Q: What does PBEsol give for AuCu3-type YIn3 (Pm-3m, No. 221) (+0.5% biaxial strain parallel to (001)) (remark: without LO-TO splitting)?
A: The highest-frequency Γ mode without LO–TO splitting is 165 1/cm.

Task: estimate the PBEsol result for Nb2CAs MAX phase.
Answer: E_f -0.75 eV/atom

In the lab, unstrained B (β-rhombohedral, R-3m) shows an electron mass of 4.5 m_e.
Task: estimate the PW91 result for α-rhombohedral B (-2.4% biaxial strain parallel to (10-10)) (remark: doubtful).
Answer: average electron effective mass 2.70 m₀

Q: What does r2SCAN give for Ru (P = 9 GPa)?
A: The density of states within about 0.2 eV of the Fermi energy is 0.724 states/eV per atom and the ⟨v_F⟩ is 7.388 10⁵ m/s.

Q: What does PBE give for B2 RuAl?
A: The density of states within about 0.4 eV of the Fermi energy is 0.727 states/eV per atom.

Q: What does WC give for hcp La (-2.25% biaxial strain parallel to (10-10))?
A: The density of states within about 0.2 eV of the Fermi energy is 1.801 states/eV per atom.

Measurements on NaTiS2 (R-3m) find a volume of 17.87 Å³/atom (diffraction).
Q: What does PET-OMAD-S (machine-learned potential) give for NaTiS2 (R-3m, No. 166)?
A: The V/N is 17.5 Å³ per atom.

Q: What does r2SCAN give for Nb3W3Al2 (R32, No. 155)?
A: The density of states within about 0.2 eV of the Fermi energy is 0.902 states/eV per atom, the G_H is 89.10 GPa, the Young's modulus (Voigt–Reuss–Hill average) is 234.2 GPa, the C11 is 326.6 GPa, the C12 is 137.9 GPa and the C13 is 164.3 GPa.